Computed values

[r2SCAN] PtRu2Sc3 in P4/mmm, no. 123: theoretical band gap = 0.00 eV
[HSE06] Sn2CuSb in R-3m, no. 166, constrained to the AuSn2Sb lattice: theoretical band gap = 0.00 eV
[SOGGA] PdSr3Ba2 in C2/m, no. 12: theoretical band gap = 0.00 eV
[r2SCAN] GaHfS in P4/nmm, no. 129: theoretical band gap = 0.00 eV
[HSE06] MgSe2 in I4/mcm: theoretical band gap = 0.51 eV
[LDA] SnGaInZnN4 in Pm, no. 6: theoretical band gap = 0.00 eV
[HSE06] Sc2SeTe in P63/mmc: theoretical band gap = 0.00 eV
[LDA] AlB4N3P2 in R3m, no. 160, (0001) plane strained biaxially by -3%, remaining dimensions unchanged: theoretical band gap = 0.00 eV
[HSE06] Bi2MgBa2 in Cmc2_1, no. 36: theoretical band gap = 0.91 eV
[PBEsol+SOC] Mo2IrRh in P4/mmm, +2.4% biaxial strain in the (001) plane: theoretical band gap = 0.00 eV
[GLLB-SC] BaSiS3 in C2/m, no. 12: theoretical band gap = 5.13 eV
[HSE06] MoAl2Ba3O9 in P-3m1, no. 164, at p = 4 GPa: theoretical band gap = 3.15 eV
[HSE06] LuMgNS in P4/mmm, no. 123: theoretical band gap = 1.75 eV
[HSE06] Rh4Zr4Zn3Mg in I4mm, no. 107, -0.8% [001] uniaxial strain: theoretical band gap = 0.00 eV
[PBEsol] Cu2GeS3 in P31m, no. 157, constrained to the Cu2GeSe3 lattice: theoretical band gap = 0.00 eV [lab value: unstrained Cu2GeS3 (Cc): band gap = 1.65 eV (powder, 295 K, quantum-efficiency edge)]
[LDA] CoFe2 in P-3m1, no. 164, (0001) plane strained biaxially by +3%, remaining dimensions unchanged: theoretical band gap = 0.00 eV
[HSE06] Au2KCs3AsP in Pm, no. 6, (001) plane strained biaxially by +2%, remaining dimensions unchanged: theoretical band gap = 1.48 eV
[HSE06] CuHgCdMgO4 in Cm, no. 8 (remark: doubtful): theoretical band gap = 1.05 eV
[r2SCAN+D3(BJ)] SiBr2Cl in C2/m, no. 12, at p = 1 GPa: theoretical band gap = 4.72 eV
[r2SCAN+rVV10] MoTiW2Te8 in P-6m2, no. 187: theoretical band gap = 0.00 eV
[LDA] Ga5AsSb4 in Cm (remark: doubtful: the gap is so narrow that the bands may be crossed or inverted): theoretical band gap = 0.04 eV [lab value: GaAs0.2Sb0.8 (alloy, F-43m): band gap = 0.68 eV (polycrystal, 300 K, optical)]
[SG4] BaMg4GeSi2 in P4/mmm: theoretical band gap = 0.00 eV
[PBEsol0] BiTeSe in C2/m, no. 12: theoretical band gap = 1.19 eV
[LDA] NiVTi in I4mm, no. 107, constrained to the TiNbNi lattice: theoretical band gap = 0.00 eV
[HISS] Zr3WSi3Ge in Pm, no. 6: theoretical band gap = 0.00 eV
[r2SCAN] SnIn2Rh2 in P-3m1, no. 164, +3% equibiaxial strain in (0001): theoretical band gap = 0.00 eV
[BLYP] Ir4P4Te3S in R3, no. 146, +3% equibiaxial strain in (0001): theoretical band gap = 0.49 eV
[SCAN] NbAu3Te4 in P-43m, no. 215, -1% equibiaxial strain in (110): theoretical band gap = 1.07 eV
[GW (G₀W₀@HSE06)] AlN in F-43m, +3% uniaxial strain along [001]: theoretical band gap = 5.21 eV [lab value: unstrained AlN (zincblende, F-43m): band gap = 5.34 eV]
[DD-RSH-CAM] orthorhombic SnS in Pnma, no. 62, +3% equibiaxial strain in (100) (remark: doubtful: the result may owe much to the strain of another method's geometry): theoretical band gap = 1.62 eV [lab value: unstrained SnS (orthorhombic (GeS-type, Pnma)): band gap = 1.16 eV (single crystal, 20 K, x-polarised optical absorption)]
[HSE06] Al2Cu2SeS3 in C2, no. 5, +2% [010] uniaxial strain: theoretical band gap = 2.81 eV
[HSE06] InSc2YN4 in I-4m2, no. 119, (001) plane strained biaxially by -2.4%, remaining dimensions unchanged: theoretical band gap = 1.68 eV